compound & symmetry & system & measured & theory & result \\
\hline
CsRbCd2P2 & P4mm & +1.6% biaxial strain in the (001) plane & - & hybrid DFT (HSE06) & calculated minimum vertical band gap 1.167 eV; E(ε) − E(0) 2.776 meV atom⁻¹; mean in-plane stress σ$_{∥}$ (positive = tensile) 0.931 GPa \\
GaS & R$\bar{3}$m & strained +1.12% in shear between [1$\bar{1}$00] and [0001] & GaS (3-layer polytype, R-3m): band gap = 2.55 eV (film, room-temperature photoluminescence) & r2SCAN+rVV10 & calculated minimum vertical band gap 2.059 eV \\
Cd$_{6}$MgSe$_{5}$Te$_{2}$ & R3m & - & - & GW (G0W0 from r2SCAN) & calculated minimum vertical band gap 1.058 eV \\
TiAs2S6 & R3 & - & - & DFT (LDA) & calculated minimum vertical band gap 1.347 eV \\
ReO3-type ZrCaF$_{6}$ & - & +2.4% equibiaxial strain in (001) & - & rMS-RPBEl & calculated minimum vertical band gap 7.057 eV \\
CdPb$_{2}$SeTe$_{2}$ & Imm2 & - & - & hybrid DFT (HSE06) & calculated minimum vertical band gap 1.432 eV \\
Pb2HgSn3Se6 & C2/m & -3% uniaxial strain along [010], other dimensions held & - & ωB97X & calculated minimum vertical band gap 4.866 eV \\
PbLi$_{2}$S$_{3}$ & Imm2 & with the lattice vectors of Li$_{2}$SnS$_{3}$ & - & RS-DDH & calculated minimum vertical band gap 2.218 eV \\